First-principles data

When vacancy-ordered layered perovskite Cs₃Bi₂Br₉ (+1.5% (0001) biaxial strain) is calculated with hybrid DFT (HSE06), the computed electronic band gap is 3.3 eV. When unstrained Cs3Bi2Br9 (layered vacancy-ordered triple perovskite, P-3m1) is measured, the optical gap is 2.58 eV (powder, 300 K, diffuse reflectance).

We ran mBJ on orthorhombic GeSi₅ [Imm2] (at 4 GPa) and found that its computed lowest direct band-gap energy E_dir is 1.636 eV.

We ran DFT-LDA on tetragonal CdPt₅Sb [P4/mmm] and found that its volume per atom is 17 Å^3/atom.

We ran DFT (PBEsol) on rhombohedral TaNb₂B₆ [R3̄m] and found that its volume per atom is 9 Å^3/atom.

When rhombohedral ordered Si₀.₂₅Ge₀.₇₅ [R3̄m] is calculated with DFT (r2SCAN), the D_calc is 4.626 g/cm3, the mean NN distance is 2.412 angstrom, the lattice parameter a is 3.967 angstrom, the lattice parameter c is 38.86 angstrom and the Si-site bond length averaged over the 4 nearest neighbours is 2.403 angstrom.

When TaIrRhZn [I-4m2] (-0.75% uniaxial strain along [001]) is calculated with DFT (PBEsol), the volume per atom is 14 Å^3/atom.

We ran DFT (r2SCAN) on orthorhombic ZrVMo [Imma] and found that its volume per atom is 17 Å^3/atom.

We ran rMS-RPBEl on tetragonal Ca₂AlC₄ [I4/mmm] and found that its enthalpy of formation is 1.3 eV atom⁻¹.

When cubic LaCu₅ [F4̄3m] is calculated with DFT (PBEsol), the volume per atom is 15 Å^3/atom.

When tetragonal LaFe₂Si₂ [I4/mmm] is calculated with CHGNet 0.3.0 (machine-learned potential), the frequency of the lowest Γ-point optical mode (negative values denote imaginary frequencies) is 87.60 cm⁻¹.

We ran SOGGA on orthorhombic CrCu₅ [Cmmm] (remark: not the ground state) and found that its magnetization M is 0.6 μB/atom.

We ran DFT (r2SCAN) on rock-salt LaS and found that its electronic density of states near the Fermi level (within about 0.4 eV) is 0.528 states/eV per atom and its maximum zone-centre vibrational frequency of the computational cell is 258.0 cm⁻¹.